Calculated properties

## tetragonal perovskite strontium hafnate, (100) biaxial strain, ε = +3%
r²SCAN results
lattice constant c: 8.543 Å
density: 7.339 g/cm³
mean distance to the nearest neighbour: 2.209 Å
shortest distance from Hf to its first shell of neighbours: 2.079 Å
longest distance from Hf to its first shell of neighbours: 2.136 Å
strain normal to the (100) plane: -2.039 %
experiment: unstrained SrHfO3 (perovskite): density = 7.74 g/cm³ (from unit-cell volume)

## tetragonal CsPb<sub>2</sub>F<sub>5</sub> (I4/mmm, no. 139), +0.8% [100] uniaxial strain
r²SCAN results
lattice constant c: 13.83 Å
density: 6.863 g/cm³
mean distance to the nearest neighbour: 2.451 Å
shortest distance from Pb to its first shell of neighbours: 2.316 Å
longest distance from Pb to its first shell of neighbours: 2.412 Å
mean transverse strain: -0.234 %

## B4 zinc(II) oxide, (10-10) biaxial strain, ε = -1.5%
r²SCAN results
lattice constant c: 5.133 Å
density: 5.796 g/cm³
mean distance to the nearest neighbour: 1.962 Å
shortest distance from Zn to its first shell of neighbours: 1.962 Å
longest distance from Zn to its first shell of neighbours: 1.972 Å
strain normal to the (10-10) plane: 1.746 %
experiment: unstrained ZnO (P63mc): density = 5.61 g/cm³ (bulk); unstrained ZnO (zincite, P63mc): a = 3.25, c = 5.19 Å

## rutile tungsten dioxide, (100) biaxial strain, ε = +1%
r²SCAN results
lattice constant c: 2.699 Å
density: 10.78 g/cm³
mean distance to the nearest neighbour: 1.968 Å
shortest distance from W to its first shell of neighbours: 1.968 Å
longest distance from W to its first shell of neighbours: 2.049 Å
strain normal to the (100) plane: -1.127 %
experiment: unstrained WO2 (MoO2 type, monoclinic, P21/c): density = 10.82 g/cm³ (X-ray)

## tetragonal MgNi<sub>2</sub>Al (P4/mmm, no. 123)
r²SCAN results
remark: doubtful
lattice constant c: 6.170 Å

## kotulskite (PdTe) (P63/mmc), -1.2% biaxial strain in the (10-10) plane
r²SCAN results
lattice constant c: 5.667 Å
density: 9.010 g/cm³
mean distance to the nearest neighbour: 2.792 Å
shortest distance from Te to its first shell of neighbours: 2.792 Å
longest distance from Te to its first shell of neighbours: 2.831 Å
strain normal to the (10-10) plane: 1.629 %
experiment: unstrained PdTe (NiAs type, P63/mmc): a = 4.13, c = 5.66 Å (composition may deviate from nominal); unstrained PdTe (kotulskite, nickeline type, P63/mmc): density = 9.18 g/cm³

## NaAgGa2S4 (I-4)
HSE06 results
remark: doubtful: two programs disagree under PBEsol
lattice constant c: 10.06 Å

## Mg3ZnGa2Al3 (P-62m)
r²SCAN results
remark: doubtful: two programs disagree under PBEsol
lattice constant c: 4.003 Å

## trigonal Sc<sub>2</sub>O<sub>2</sub>Se (P-3m1, no. 164)
GGA-PBEsol results
remark: doubtful
lattice constant c: 6.414 Å

## tetragonal ZrVRu<sub>2</sub> (P4/mmm, no. 123)
r²SCAN results
remark: doubtful: two programs disagree under PBEsol
lattice constant c: 6.446 Å

## trigonal AgSnGaF<sub>6</sub> (P3, no. 143), (0001) biaxial strain, ε = -1.5%
r²SCAN results
remark: doubtful: two programs disagree under PBEsol
lattice constant c: 4.616 Å
mean distance to the nearest neighbour: 2.010 Å
shortest distance from Ag to its first shell of neighbours: 2.507 Å
longest distance from Ag to its first shell of neighbours: 2.537 Å

## chalcopyrite CuBS<sub>2</sub>, (100) biaxial strain, ε = +0.75%
r²SCAN results
lattice constant c: 9.111 Å
density: 4.058 g/cm³
mean distance to the nearest neighbour: 2.031 Å
shortest distance from Cu to its first shell of neighbours: 2.265 Å
longest distance from Cu to its first shell of neighbours: 2.267 Å
strain normal to the (100) plane: -0.719 %
experiment: unstrained CuBS2 (I-42d): a = 5.044, c = 8.947 Å (powder X-ray diffraction)